* wurtzite GaP (P63mc, #186): GGA-PBE volume 20.9 Å³/atom [experimental value: GaP (F-43m): volume 20.24 Å³/atom (diffraction)]
* trigonal NbSi4C3Ge2 (P3m1, #156), 12 GPa: GFN1-xTB (tight binding) volume 12.9 Å³/atom